First-principles data

Compound	Space group	Case	Functional	Remark	Atomic volume [Å³/atom]	expt.
silver tetraiodocadmate	P-42m	-	PET-MAD-S 1.6 (machine-learned potential)	-	38.1	-
YSi2	P6/mmm	+1.2% uniaxial strain along [1-100]	HISS	-	18.7	unstrained YSi2 (P6/mmm): volume 17.71 Å³/atom (diffraction)
LiSr2AgO4	P4/mmm	+1.5% uniaxial strain along [001]	r2SCAN meta-GGA	-	14.0	-
Ca2CdO3	P-3m1	-	MACE-MPA-0 (machine-learned potential)	-	13.9	-
dizirconium silicide	P63/mmc	-	DFT-LDA	-	17.9	Zr2Si (I4/mcm): volume 19.29 Å³/atom (diffraction)
MnCo4Pd	P2/m	-	r²SCAN+rVV10	-	12.0	-
Ti3CrN4	Pm-3m	-	MACE-MPA-0 (machine-learned potential)	-	9.2	-
Sc3S4	I4/mmm	biaxial ε∥ = +0.8%, (100) plane	PET-MAD-S 1.6 (machine-learned potential)	-	20.1	-
cubic double perovskite Ba2ScTaO6	-	-	GGA-PBEsol	-	13.8	-
YGaAl3N5	Imm2	biaxial ε∥ = +1.5%, (100) plane	DFT-LDA	-	11.9	-
silver aluminum ditelluride	Pmn21	biaxial ε∥ = -1.6%, (100) plane	PET-OMat-S (machine-learned potential)	-	31.4	unstrained AgAlTe2 (I-42d): volume 29.31 Å³/atom (diffraction)
tricalcium tungstate	C2/m	under uniaxial strain of +1.5% in the [100] direction	r2SCAN meta-GGA	-	13.2	unstrained Ca3WO6 (P21/c): volume 12.91 Å³/atom (diffraction)
TaNb5Co2	I4/mmm	-	DFT-LDA	-	15.4	-
cubic titanium disulphide	Fd-3m	-	r2SCAN meta-GGA	-	19.7	TiS2 (C2/m): volume 39.12 Å³/atom (diffraction)
barium silicide	P6/mmm	biaxial ε∥ = -1%, (11-20) plane	SevenNet-0 (machine-learned potential)	-	25.5	unstrained BaSi2 (P6/mmm): volume 26.87 Å³/atom (diffraction)
KBrCl2	R-3m	-	GGA-PBEsol	-	39.6	-
ScLaPt2Al2	P-3m1	-	r2SCAN meta-GGA	-	20.3	-
Ti2In	Cmcm	biaxial ε∥ = -2.25%, (001) plane	HSEsol	-	17.1	-
Mg2NiO3	Immm	-	r²SCAN+rVV10	-	9.1	-
Ga2AlBSb4	P3m1	biaxial ε∥ = +2%, (0001) plane	OFR2	-	26.7	-
AgSnSb2	Cmmm	-	DFT-LDA	-	25.2	-
L21 MnCo2Al	-	biaxial ε∥ = +0.8%, (001) plane	GGA-PBEsol	-	11.2	-
BaIrRhP2	I-4m2	-	LAK	-	20.6	-
InGa3P3Sb	R3m	biaxial ε∥ = +0.5%, (0001) plane	r²SCAN+SOC	-	23.9	-
MgCd2S3	P-3m1	biaxial ε∥ = +1.5%, (0001) plane	DFT-LDA	-	18.8	-
HfSeTe	P3m1	biaxial ε∥ = +1%, (0001) plane	optB88-vdW	-	29.0	-
Sc2VZn	P4/mmm	-	GGA-PBEsol	not the ground state; doubtful	17.8	-
PbGe2Te3	Cm	biaxial ε∥ = -1%, (001) plane	DFT-LDA	-	27.6	-
Mg2Si2PSb3	C2	-	r²SCAN+D3(BJ)	-	27.1	-
Ba2CuZn	R3m	at a pressure of 3 GPa	MS-PBEl	-	32.5	-
MgY2Rh2	Immm	-	r²SCAN+SOC	-	20.8	-
RbAsS2	Cc	-	DFT-LDA	-	29.0	-